We ran r2SCAN meta-GGA on barium magnesium tetrafluoride (space group Cmc2₁) and found that its volume is 14.5 Å^3/atom. Measurements on it find a volume of 14.44 Å³/atom (100 K, diffraction).
When antisite Se on the Cd sublattice in ordered CdSe₀.₂S₀.₈ (space group R3m) (at (0, 0, 0.8), Wyckoff 3a) is calculated with DD-RSH-CAM (remark: further charges may be stable), the (2+/+) double donor level above the valence band is 0.39 eV, the (2+/+) double donor level below the conduction band is 1.83 eV, the (+/0) donor level above the valence band is 0.71 eV, the (+/0) donor level below the conduction band is 1.51 eV, the (0/−) acceptor level above the valence band is 2.01 eV and the (0/−) acceptor level below the conduction band is 0.21 eV.
We ran r2SCAN+rVV10 on tantalum disulphide (space group P6₃/mmc) and found that its electron affinity (EA) of a single layer is 5.91 eV, its vertical distance between the top and bottom atoms of a layer is 3.12 Å, its lattice strain on going from bulk to free-standing monolayer is 0.0 %, its interlayer d-spacing of the bulk is 6.11 Å and its closest atomic contact between neighboring layers is 3.55 Å.
When a (1 0 0)-oriented half-Heusler MnNiSb surface (space group F4̄3m) (half a layer of Ni termination above MnSb) is calculated with r2SCAN meta-GGA, the directionally averaged tensile surface stress is 0.5 N/m.
We ran r2SCAN+rVV10 on Nb₃SBr₃Cl₄ (space group P3m1) and found that its volume is 23.4 Å^3/atom.
We ran HSE06 hybrid DFT on O-site F in BaSr₄Au₂O₈ (space group I4/mmm) and found that its (+/−) transition level above the valence band is 1.71 eV and its (+/−) transition level below the conduction band is 1.31 eV.
We ran r2SCAN meta-GGA on a (101̄1)-oriented Sr₆GaN₅ surface (space group P6₃/mcm) (half a layer of GaN termination above Sr, from the bulk band edges) and found that its ionization potential (IP) is 2.58 eV.
We ran r2SCAN with HSE06 band edges on Ga-site Ge in RuGa₂ (space group Fddd) (optimal growth conditions for forming the defect) and found that its ΔEf(q = +1) with the Fermi energy at the VBM is 0.19 eV and its ΔEf(q = 0) with the Fermi energy at the VBM is 0.77 eV.
When a neutral In vacancy in ZnInGaO4 (space group R3m) (In-rich) is calculated with r2SCAN meta-GGA, the formation enthalpy is 9.35 eV.
When a (0001)-oriented NiInGaF₆ surface (space group P312) (half a layer of In termination above 3 F) is calculated with r2SCAN+U, the surface energy σ is 0.11 J/m2.
We ran r2SCAN meta-GGA on an isolated S solute atom in Nb₄N₅ (space group I4/m) (remark: it replaces N; with a chemical potential of -0.08 eV for the replaced atom) and found that its enthalpy of dissolution of the solute from its elemental form is 1.82 eV.
When a (1 0 1)-oriented Ta₄Fe₄Si₇ surface (space group I4/mmm) (half a layer of Fe termination above Ta₂Si₂ and, on the other side, half a layer of Fe termination above TaSi₃) is calculated with r2SCAN meta-GGA, the mean specific surface energy is 2.40 J/m2 and the mean direction-averaged surface stress (tensile positive) is 2.1 N/m.